BiCaK in P4/nmm by LDA → enthalpy of formation -0.79 eV per atom
ordered MoS1.5Se0.5 in P3m1, -3% strain applied along the [1-100] axis by PBE+D3(BJ) → computed E_gap 0.72 eV; vs experiment: MoS1.5Se0.5 (alloy, P63/mmc): optical gap 1.79 eV (1 layer, photoluminescence)
B1 hafnium(IV) carbide by AM05 → density of states within about 0.2 eV of the Fermi energy 0.145 states/eV per atom
AgAsCa in P-62m, -1.6% isotropic strain within the (0001) plane by PBE+D3(BJ) → E_strain 4.546 meV per atom, direction-averaged in-plane stress σ_ip (positive for tension) -2.223 GPa
Na3Hg in Fm-3m by r2SCAN → lowest ω_opt(Γ) (< 0 if imaginary) 63.26 cm^-1
Si5Ge3Sn2 in R3m, +1.5% biaxial strain in the (0001) plane, other dimensions held by GFN1-xTB (tight binding) → E_strain 5.103 meV per atom, direction-averaged in-plane stress σ_ip (positive for tension) 2.233 GPa
barium lithium fluoride in Pm-3m, +3% shear, axes [110] and [001] by optB88-vdW → lowest ω_opt(Γ) (< 0 if imaginary) 126.7 cm^-1
ordered Zr0.5Ti0.5Ge0.5Si1.5 in C2 by PBE → lattice constant a 5.027 Å, lattice constant b 8.598 Å, c-axis length 5.086 Å, D_calc 5.139 g/cc, avg. NN distance r_NN 2.629 Å, cell angle beta (conventional cell) 119.5 deg
hcp Y in P63/mmc by PET-OMat-S (machine-learned potential) → lowest ω_opt(Γ) (< 0 if imaginary) 77.24 cm^-1
beta-indium(II) selenide by PBEsol+D3(BJ) → computed minimum direct energy gap 0.367 eV; vs experiment: band gap 1.28 eV
Ac2PbZn in Fm-3m by r2SCAN → K_0 45 GPa
AlGaInSb3 in Imm2 by PBEsol → lattice constant a 4.434 Å, lattice constant b 4.442 Å, c-axis length 18.70 Å, D_calc 5.202 g/cc, avg. NN distance r_NN 2.690 Å, shortest center-to-vertex distance in the Al coordination polyhedron 2.672 Å
ordered Sc0.25Ga0.75N in Pm-3m, +1% isotropic strain within the (110) plane by SevenNet-l3i5 (machine-learned potential) (remark: without LO-TO splitting) → top zone-centre optical mode 541 cm^-1
B2NP in P3m1, +0.5% strain applied along the [1-100] axis by GFN1-xTB (tight binding) → computed E_gap 1.10 eV
Ge7Si6Sn in R3, +1.6% isotropic strain within the (0001) plane by PBEsol → volume 22.8 Å³ per atom
VCo2NiSi2 in Pmn21, at 6 GPa by r2SCAN → density of states within about 0.4 eV of the Fermi energy 0.890 states/eV per atom
GaAlSb2 in P-4m2, +3% uniaxial strain along [110], other dimensions held by PBE → lowest ω_opt(Γ) (< 0 if imaginary) 60.90 cm^-1
WZrS4 in I-4 by MACE-MPA-0 (machine-learned potential) → enthalpy of formation -0.66 eV per atom
titanium monosulphide in P-6m2 by PBE → volume 14.9 Å³ per atom; vs experiment: TiS (R-3m): volume 14.86 Å³/atom (diffraction)
ordered AlP0.75As0.25 in R3m by HSE06 → computed E_gap 2.04 eV
BaO2Sn in P4mm, using the PbSnO2 cell parameters by PBE → computed E_gap 1.20 eV
manganese monotelluride in Fm-3m, +1.5% isotropic strain within the (111) plane by PBE (remark: not the ground state) → net magnetization 2.15 μ_B/atom
Bi2FeO6Sc in R3, +1% isotropic strain within the (11-20) plane by PBEsol → c-axis length 14.21 Å, D_calc 7.801 g/cc, avg. NN distance r_NN 2.056 Å, shortest center-to-vertex distance in the Sc coordination polyhedron 2.038 Å, distance from scandium to the furthest atom in its first coordination sphere 2.204 Å, perpendicular strain ε_⊥ along the (11-20) normal -0.840 %
chalcopyrite zinc tin diphosphide, -3% strain applied along the [001] axis by SevenNet-0 (machine-learned potential) → E_strain 3.380 meV per atom, applied uniaxial stress (σ > 0 for tension) -1.488 GPa
strontium aluminum tantalate in P4/mmm, +1.5% isotropic strain within the (110) plane by PBEsol → volume 12.3 Å³ per atom
Au2LiSb2 in I4/mmm, at 1.5 gigapascals by PBEsol → computed E_gap 0.00 eV
NbMoSe3Te, sheet by PBEsol → density of states within about 0.2 eV of the Fermi energy 0.703 states/eV per atom
Au4InAgSn6 in P3m1 by PET-OMat-S (machine-learned potential) (remark: without LO-TO splitting) → top zone-centre optical mode 152 cm^-1
BiSbTe3, sheet by HSE06 (remark: doubtful) → valence band maximum below the vacuum level 5.36 eV
wurtzite zinc monoxide, -2.4% biaxial strain parallel to (0001), zero out-of-plane strain by Tersoff (force field) (remark: without LO-TO splitting) → top zone-centre optical mode 708 cm^-1; vs experiment: unstrained ZnO (P63mc): highest zone-centre phonon 551.7 cm⁻¹ (single crystal, 10 K, inelastic neutron scattering)
AgAu2InSn in P3m1, +2.4% biaxial strain parallel to (10-10), zero out-of-plane strain by PET-OMat-S (machine-learned potential) → E_strain 8.836 meV per atom, direction-averaged in-plane stress σ_ip (positive for tension) 2.460 GPa
titanium(IV) oxide in P42/mnm, using the SnO2 cell parameters by PBE → VRH shear modulus G 53.17 GPa, Young's modulus E in the Hill approximation 123.5 GPa, second-order elastic constant C11 103.8 GPa, second-order elastic constant C12 -2.60 GPa, second-order elastic constant C13 77.35 GPa; vs experiment: unstrained TiO2 (rutile, P42/mnm): shear modulus 112.44 GPa (single crystal, 298 K, Hill average from single-crystal constants, ultrasonic pulse), Young's modulus 283 GPa (ceramic), C11 284.2 GPa (single crystal, 100 K), C12 176 GPa (single crystal, 293 K), C13 149 GPa (single crystal, 293 K)